Ni5 Sc1 [P6/mmm], uniaxial [0001] strain of -2.4%, laterally clamped
functional: PBEsol
magnetic moment per atom: 0.25 μB per atom

Cr1 Li1 Na2 O3 [P4₂/mnm]
functional: PBE+U
magnetic moment per atom: 0.00 μB per atom

Mn3 Sn2 V3 [Pm]
functional: AM05
remark: doubtful
magnetic moment per atom: 0.47 μB per atom

Co1 Mn1 Ni1 Pt1 [Pmmm], (100) plane strained biaxially by -2.25%
functional: PBE
magnetic moment per atom: 1.09 μB per atom

C1 Cr1 Mo1 N1 [P3m1], (0001) plane strained biaxially by -2%
functional: PBEsol
magnetic moment per atom: 0.20 μB per atom

Fe3 In1 O6 [R3]
functional: revPBE
magnetic moment per atom: 0.50 μB per atom

Co4 Nb1 Ti1 [F-43m]
functional: PBE
magnetic moment per atom: 0.19 μB per atom

Ni1 Pt1 [Pm-3m], in the unit cell of NiAl
functional: revPBE
magnetic moment per atom: 0.00 μB per atom
measured: unstrained Ni0.5Pt0.5 (alloy, Fm-3m): saturation moment per atom 0.22 μB (average moment per atom)